orthorhombic antimony selenide [Pnma] was studied in r2SCANh (remark: without LO-TO splitting), where its ω_max(Γ) equals 242 cm⁻¹. As measured, Sb2Se3 (Pnma) has a highest zone-centre phonon of 213.3 cm⁻¹ (orthorhombic Pbnm, single crystal, Raman spectroscopy).
Within PBE+D3, B1 lithium chloride (remark: without LO-TO splitting) is found to have an ω_max(Γ) of 213 cm⁻¹. Measurements on LiCl (Fm-3m) find a highest zone-centre phonon of 201 cm⁻¹ (film, far-infrared transmission).
Within OFR2, anti-ReO3 copper nitride (remark: without LO-TO splitting) is found to have an ω_max(Γ) of 664 cm⁻¹. Experiment gives Cu3N (cubic anti-ReO3, Pm-3m) a highest zone-centre phonon of 629.1 cm⁻¹ (film, FTIR reflectivity and transmissivity).
arcanite (potassium sulfate) was studied in AM05 (remark: without LO-TO splitting), where its ω_max(Γ) equals 1145 cm⁻¹. Experiment gives it a highest zone-centre phonon of 1146 cm⁻¹ (powder, Raman).
Within BLYP, zincblende mercury telluride (remark: without LO-TO splitting) is found to have an ω_max(Γ) of 82 cm⁻¹. In experiments on HgTe (zinc blende, F-43m), the highest zone-centre phonon is 116 cm⁻¹ (film, 1.5 K, resonant Raman scattering).
Within BLYP, KEuGeS4 [P21] (remark: without LO-TO splitting) is found to have an ω_max(Γ) of 363 cm⁻¹.
Within HSE06, wolframite-type magnesium tungstate (remark: without LO-TO splitting) is found to have an ω_max(Γ) of 941 cm⁻¹. In experiments on MgWO4 (P2/c), the highest zone-centre phonon is 916.8 cm⁻¹ (wolframite, 298 K, highest Raman-active mode, Ag; infrared modes not listed, Raman spectroscopy).
Within RPBE, Ti3AlC2 [P63/mmc] (remark: without LO-TO splitting) is found to have an ω_max(Γ) of 643 cm⁻¹. Experimentally, it has a highest zone-centre phonon of 663.2 cm⁻¹ (Raman scattering).
LiV3O8 [P21/m] was studied in rev-vdW-DF2 (remark: without LO-TO splitting), where its ω_max(Γ) equals 1028 cm⁻¹.
Within B3LYP, delafossite LaCuO2 [R-3m] (remark: without LO-TO splitting) is found to have an ω_max(Γ) of 628 cm⁻¹. As measured, it has a highest zone-centre phonon of 652 cm⁻¹ (3-layer polytype, powder, Raman).
NaCl-type calcium selenide was studied in r2SCAN (remark: without LO-TO splitting), where its ω_max(Γ) equals 179 cm⁻¹. Experiment gives it a highest zone-centre phonon of 168 cm⁻¹ (single crystal, infrared reflection).
Within rVV10, beta-cesium sulfate (remark: without LO-TO splitting) is found to have an ω_max(Γ) of 1053 cm⁻¹.